When cubic nickel (Fm-3m, #225) is calculated with r²SCAN, the net magnetization is 0.73 μB/atom. When it is measured, the saturation moment per atom is 0.6 μB (fcc).
When orthorhombic ordered Cd0.25Mg0.75S0.5Te0.5 (Cmm2, #35) is calculated with PBEsol, the ΔH_f is -0.92 eV per atom.
We ran PBEsol on tetragonal ordered Cd0.2Mg0.8O (I-4m2, #119) ((001) biaxial strain, ε = -2.4%) (remark: doubtful) and found that its m_h* (harmonic average over directions) is 1.393 mₑ.
When rhombohedral cobalt orthotellurate (R3, #146) is calculated with CHGNet 0.3.0 (machine-learned potential) (remark: not the ground state), the volume is 11.1 A^3/atom. In the lab, Co3TeO6 (C2/c) shows a volume of 11.28 Å³/atom (292 K, diffraction).
We ran PET-OMat-S (machine-learned potential) on B2 CoHf (remark: not the ground state; without LO-TO splitting) and found that its highest-frequency Γ mode without LO–TO splitting is 162 1/cm.
We ran PET-OMAD-S (machine-learned potential) on trigonal GaBN2 (P3m1, #156) and found that its G_VRH is 128.5 GPa, its Hill Young's modulus E_H is 327.3 GPa, its elastic stiffness constant C11 is 377.4 GPa, its elastic stiffness constant C12 is 170.8 GPa, its elastic stiffness constant C13 is 116.3 GPa and its elastic stiffness constant C33 is 644.0 GPa.
When wurtzite gallium monoarsenide ((0001) biaxial strain, ε = +1.5%) is calculated with PBEsol, the lowest optical phonon frequency at Γ (imaginary shown as negative) is 53.30 1/cm.
When hexagonal PtSb (P63/mmc, #194) (wurtzite-type initial configuration) is calculated with WC (remark: doubtful), the density of states N(E) averaged over approximately E_F ± 0.2 eV is 0.623 states/eV per atom and the mean magnitude of the group velocity on the Fermi surface is 6.976 10⁵ m/s.
We ran MACE-MPA-0 (machine-learned potential) on lithium niobate-type magnesium titanium trioxide and found that its G_VRH is 75.81 GPa, its Hill Young's modulus E_H is 195.6 GPa, its elastic stiffness constant C11 is 296.8 GPa, its elastic stiffness constant C12 is 116.5 GPa, its elastic stiffness constant C13 is 83.86 GPa and its elastic stiffness constant C33 is 245.8 GPa.
We ran PBE on tetragonal Sr2PbTi3O9 (P4/mmm, #123) ((001) biaxial strain, ε = -1%) and found that its volume is 12.2 A^3/atom.
When Ti4C3 (R3m) (+2% uniaxial strain along [0001], other dimensions held) is calculated with MEAM (force field) (remark: doubtful: it relaxed to a cell whose proportions differ from the given one's by over 8%), the strain-induced change in total energy is 4.800 meV per atom and the σ_uniaxial (tensile > 0) is 6.269 GPa.
When monoclinic ordered Si1.5Ge1.5N4 (Pm, #6) (-2.25% (001) biaxial strain, out-of-plane dimension fixed) is calculated with PBEsol, the electron band mass is 0.40 mₑ.